Simulation summary

## FeNbTe2 [P3m1]
r2SCAN+rVV10 results
formation energy: -0.30 eV/atom

## Mn4CN [I-4m2]
optB86b-vdW results
formation energy: -0.17 eV/atom

## LaCoO3 [C2/c]
HSE results
formation energy: -2.46 eV/atom
experiment: LaCoO3 (R-3c): formation enthalpy = -1232 kJ/mol (powder, 298.15 K, acid solution calorimetry)

## Ti2Ge2O5 [Pnma]
r2SCAN+U results
formation energy: -2.42 eV/atom

## ScTi4P5 [P63/mmc]
r2SCAN+rVV10 results
formation energy: -1.36 eV/atom

## Mg2VO3 [I4/mmm]
r2SCAN+U results
formation energy: -2.73 eV/atom

## L21 Fe2VGe
GGA-PBEsol results
formation energy: -0.32 eV/atom

## SrYO2 [R-3m]
r²SCAN results
formation energy: -2.99 eV/atom

## V6InSn [Amm2]
r²SCAN results
formation energy: -0.08 eV/atom

## SrAlSbO4 [P-1]
r²SCAN results
formation energy: -2.61 eV/atom

## W3RhP2 [Imm2]
r2SCAN+rVV10 results
formation energy: -0.31 eV/atom

## Al2SnTe [I-42d]
r2SCAN+rVV10 results
formation energy: -0.14 eV/atom

## ScNbF7 [I4/mmm]
HSE06+D3 results
formation energy: -3.56 eV/atom

## TaNb2Se5 [P21/m], no spin
r2SCAN+rVV10 results
formation energy: -0.99 eV/atom

## AlGe3N5 [Cm]
r²SCAN results
formation energy: -0.44 eV/atom

## TlYNbO2 [I4/mmm]
r²SCAN results
formation energy: -2.16 eV/atom